First-principles data

When Cs2AlH5 in P4/mmm is calculated with r2SCAN, the cell length a is 6.412 angstrom, the lattice constant c is 3.873 angstrom, the density ρ is 3.106 g cm⁻³ and the mean nearest-neighbour distance is 2.079 angstrom.
We ran HSE06 on SrBe2As2 in I4/mmm and found that its cell length a is 3.782 angstrom, its lattice constant c is 12.87 angstrom, its density ρ is 4.610 g cm⁻³ and its mean nearest-neighbour distance is 2.507 angstrom.
When Li2BaP2 in I4/mmm is calculated with HSE06, the cell length a is 4.424 angstrom, the lattice constant c is 10.07 angstrom, the density ρ is 3.593 g cm⁻³ and the mean nearest-neighbour distance is 2.617 angstrom.
When GaSb (ε_biax = +0.8% in the (111) plane) is calculated with r2SCAN, the cell length a is 6.157 angstrom, the density ρ is 5.449 g cm⁻³, the mean nearest-neighbour distance is 2.657 angstrom, the shortest Sb–neighbor distance in the first coordination shell is 2.657 angstrom, the largest Sb–ligand distance in the first coordination shell is 2.669 angstrom and the strain perpendicular to the (111) plane is -0.350 %. Experimentally, unstrained GaSb (F-43m) has a density of 5.6137 g/cm³ (single crystal, 298 K). Experimentally, unstrained GaSb (cubic, F-43m) has a = 6.094 Å (298 K).
When ordered In0.25Ga0.75As in I-42m is calculated with HSE06, the cell length a is 5.791 angstrom, the lattice constant c is 11.56 angstrom, the density ρ is 5.341 g cm⁻³, the mean nearest-neighbour distance is 2.483 angstrom and the mean interatomic distance between gallium and its 4 nearest neighbouring atoms is 2.471 angstrom.
We ran r2SCAN on TiMo2AlC2 in P63/mmc and found that its cell length a is 2.987 angstrom, its lattice constant c is 18.75 angstrom, its density ρ is 6.664 g cm⁻³ and its mean nearest-neighbour distance is 2.231 angstrom. In experiments on it, a = 2.997, c = 18.661 Å (powder XRD).
When CsTiO6I in P312 (ε_biax = -2% in the (0001) plane) is calculated with r2SCAN, the cell length a is 5.082 angstrom, the lattice constant c is 6.864 angstrom, the density ρ is 4.367 g cm⁻³, the mean nearest-neighbour distance is 2.017 angstrom, the shortest Ti–neighbor distance in the first coordination shell is 1.955 angstrom and the largest Ti–ligand distance in the first coordination shell is 1.955 angstrom.
When GeSi5C5Sn in P3m1 is calculated with r2SCAN, the cell length a is 3.243 angstrom, the lattice constant c is 16.61 angstrom, the density ρ is 4.302 g cm⁻³, the mean nearest-neighbour distance is 1.941 angstrom, the shortest C–neighbor distance in the first coordination shell is 1.833 angstrom and the largest C–ligand distance in the first coordination shell is 2.199 angstrom.
When Cu2ZnSiS4 in Pmn21 is calculated with r2SCAN, the cell length a is 7.312 angstrom, the b-axis lattice constant is 6.410 angstrom, the lattice constant c is 6.115 angstrom, the density ρ is 4.042 g cm⁻³, the mean nearest-neighbour distance is 2.199 angstrom and the shortest Zn–neighbor distance in the first coordination shell is 2.319 angstrom. In experiments on it, a = 7.437, b = 6.4, c = 6.139 Å (296 K, diffraction, on the paper's own axes) and the density is 3.94 g/cm³ (orthorhombic wurtz-stannite, observed).
We ran r2SCAN on ordered Zn2Sn0.5Si0.5O4 in I-4 and found that its cell length a is 7.147 angstrom, its lattice constant c is 6.761 angstrom, its density ρ is 5.157 g cm⁻³ and its mean nearest-neighbour distance is 1.833 angstrom.
We ran r2SCAN on TaCrSiC3 in P3m1 and found that its cell length a is 3.199 angstrom, its lattice constant c is 8.094 angstrom, its density ρ is 6.878 g cm⁻³ and its mean nearest-neighbour distance is 1.956 angstrom.
When Al2BAs3 in I-4m2 (-0.75% biaxial strain in the (001) plane) is calculated with r2SCAN, the cell length a is 3.748 angstrom, the lattice constant c is 16.68 angstrom, the density ρ is 4.106 g cm⁻³, the mean nearest-neighbour distance is 2.298 angstrom, the shortest As–neighbor distance in the first coordination shell is 2.195 angstrom and the largest As–ligand distance in the first coordination shell is 2.416 angstrom.
When PbZn3S2Se2 in Cmm2 is calculated with HSE06, the cell length a is 7.879 angstrom, the b-axis lattice constant is 9.055 angstrom, the lattice constant c is 5.437 angstrom, the density ρ is 5.354 g cm⁻³, the mean nearest-neighbour distance is 2.445 angstrom and the mean interatomic distance between sulfur and its 3 nearest neighbouring atoms is 2.358 angstrom.
We ran PBEsol on Mn3FeAl4 in P4/mmm (ε_biax = +1.5% in the (110) plane) and found that its cell length a is 2.837 angstrom, its lattice constant c is 12.38 angstrom, its density ρ is 5.479 g cm⁻³, its mean nearest-neighbour distance is 2.493 angstrom, its shortest Mn–neighbor distance in the first coordination shell is 2.539 angstrom and its strain perpendicular to the (110) plane is -1.045 %.
We ran r2SCAN on Hf2GaN in P63/mmc (+0.5% uniaxial strain along [1-100]) and found that its cell length a is 3.216 angstrom, its lattice constant c is 13.81 angstrom, its density ρ is 11.87 g cm⁻³, its mean nearest-neighbour distance is 2.397 angstrom, its shortest Hf–neighbor distance in the first coordination shell is 2.240 angstrom and its largest Hf–ligand distance in the first coordination shell is 2.247 angstrom.
We ran r2SCAN on Nb5Cu in P4/mmm and found that its cell length a is 3.327 angstrom, its lattice constant c is 9.190 angstrom, its density ρ is 8.618 g cm⁻³ and its mean nearest-neighbour distance is 2.788 angstrom.